HSE run on Ra2TeH2 [I4/mmm] finished: C44 = 15.03 GPa, polycrystalline Poisson's ratio ν (Hill average) = 0.268, polycrystalline longitudinal sound velocity = 2.786 km/s, polycrystalline shear wave velocity = 1.568 km/s, Debye temperature from elastic constants = 168.6 K
LDA run on NbS10Sn3Ti [P3m1, #156], neutral S-on-Sn antisite defect (S_Sn) (site 1 of 3), 45-atom supercell finished: density of states within about 0.4 eV of the Fermi energy = 0.241 states/eV per atom
GGA-PBEsol run on Bi3Pd12Zr [P4/mmm, #123], neutral Bi vacancy defect (v_Bi) (site 2 of 2), 32-atom supercell finished: density of states within about 0.4 eV of the Fermi energy = 0.500 states/eV per atom
r²SCAN run on Cd2Zn5Te7 [R3m], neutral Zn vacancy (site 5 of 5), 42-atom cell, from the pure elements finished: defect formation energy = 2.67 eV
AM05 run on silver aluminum sulfide [P3m1, #156], C atom occupying a S lattice site (C_S) (4-fold site), 1 out of 18 (remark: doubtful: it includes the strain energy of another functional's geometry) finished: ΔE_sub = 5.60 eV
HISS run on zinc tantalate [Imm2, #44], (100) surface plane, t_film = 11.3 Å finished: ionization energy = 8.51 eV
vdW-DF3-opt2 run on MgS3Y2 [I4/mmm, #139], (110) surface plane, t_film = 10.7 Å finished: calculated band gap = 0.00 eV
r2SCAN+D3(BJ)-ATM run on BeH2O2 [P2_12_12_1, #19], P atom occupying an O lattice site (P_O) (site 2 of 2), 1 out of 16 finished: net spin magnetization integrated over the cell = 1 μB
SCAN run on Ga2S4Sb [I4/m, #87], (100) surface plane, t_film = 14.4 Å (remark: doubtful: it includes the strain energy of another functional's geometry) finished: E_surf = 0.22 J/m²
r²SCAN run on BaCaGa2Si2 [P6_3/mmc, #194], neutral Ga-on-Si antisite defect (Ga_Si), 36-atom supercell finished: density of states within about 0.4 eV of the Fermi energy = 0.356 states/eV per atom
LDA run on Ca6PdSb2 [P-62m, #189], Bi atom occupying a Sb lattice site (Bi_Sb), 1 out of 6 finished: density of states within about 0.4 eV of the Fermi energy = 0.593 states/eV per atom
HSE run on Sc2ZnZr [P4/mmm, #123], neutral Sc-on-Zr antisite defect (Sc_Zr), 32-atom supercell finished: density of states within about 0.4 eV of the Fermi energy = 0.762 states/eV per atom
HSE run on Sr2Bi2O2Te3 [C2/m], (010) surface, 8.5 Å film finished: ionization energy = 4.65 eV
HSE run on Cd4MgTe5 [R3m, #160], (11-20) surface plane, t_film = 4.6 Å finished: E_vac − E_CBM = 3.08 eV
HSE run on Cu2Hf3Rh, (110)-oriented film, roughly 9 Å in thickness, corresponding to a {110} face of the cubic parent finished: workfunction = 3.97 eV
SevenNet-l3i5 (machine-learned potential) run on Ge3Si [R-3, #148], Mn atom occupying a Si lattice site (Mn_Si), 1 out of 16 finished: ΔE_sub = 1.01 eV
HSE run on indium bismuthide [P4/nmm, #129], (101) surface plane, t_film = 13.8 Å finished: calculated band gap = 0.00 eV
r2SCAN+rVV10 run on InPd2 [C2/m, #12] finished: density of states within about 0.2 eV of the Fermi energy = 0.273 states/eV per atom
BEEF-vdW run on CoCuSn6 [R-3, #148] finished: density of states within about 0.2 eV of the Fermi energy = 0.565 states/eV per atom
HSE run on platinum ditelluride [P-3m1, #164], Hf atom occupying a Pt lattice site (Hf_Pt), 1 out of 9 finished: density of states within about 0.4 eV of the Fermi energy = 0.276 states/eV per atom
HSE run on strontium nitride fluoride [Fd-3m, #227] finished: a-axis lattice constant = 10.66 Å, volumetric mass density = 4.566 g/cm³, average distance from each atom to its closest neighbor = 2.618 Å, shortest interatomic contact = 2.566 Å; vs measured: a = 10.692 Å (single crystal, single-crystal X-ray diffraction)
HSE run on Al3GaN6Sc2 [P3m1, #156], As atom occupying a N lattice site (As_N) (site 5 of 6), 1 out of 24 finished: calculated largest energy gap near the Fermi level = 1.214 eV, calculated HOMO-LUMO gap = 1.214 eV
HSE06+D3 run on Se6Sn2Zr [R-3, #148], two-dimensional crystal, 2 layers thick finished: energy of cleavage = 0.22 J/m²
PBEsol+SOC run on L12 FePd3 [Pm-3m, #221] finished: density of states within about 0.2 eV of the Fermi energy = 0.905 states/eV per atom, maximum atom-resolved spin moment = 3.268 μB, largest single-atom μ_orb (magnitude) = 0.077 μB; vs measured: ordered moment = 2.72 μB (Cu3Au type, for Fe, ordered state)
MS1 run on AgLiMn2Se6Ti [P312, #149] finished: magnetic moment = 0.73 Bohr magnetons per atom
v2-sregTM run on Ni2Si4Ti3 [C2/m, #12], (001) surface plane, t_film = 6.8 Å finished: workfunction = 4.13 eV
HISS+SOC run on Bi2GeSe5Sn [Cm, #8], (010) surface plane, t_film = 5.8 Å finished: ionization energy = 5.30 eV
r²SCAN run on Ge2Ni3SiTi3 [P-62m, #189] finished: density of states within about 0.4 eV of the Fermi energy = 0.657 states/eV per atom
GGA-PBEsol run on CoMoO6Te, neutral Mo vacancy defect (v_Mo) in a sheet, 36-atom supercell (remark: not the ground state; doubtful) finished: ionization energy = 5.49 eV
GGA-PBEsol run on CuIn4Ir [P4/mmm, #123] finished: density of states within about 0.4 eV of the Fermi energy = 0.433 states/eV per atom
r2SCAN+rVV10 run on Co2Ni2Pt [R-3m, #166], (10-11) surface plane, t_film = 6.7 Å finished: workfunction = 4.90 eV
HSE run on Mo10PSi5 [C2, #5], neutral Si-on-Mo antisite defect (Si_Mo) (6-fold site), 32-atom supercell finished: density of states within about 0.4 eV of the Fermi energy = 0.538 states/eV per atom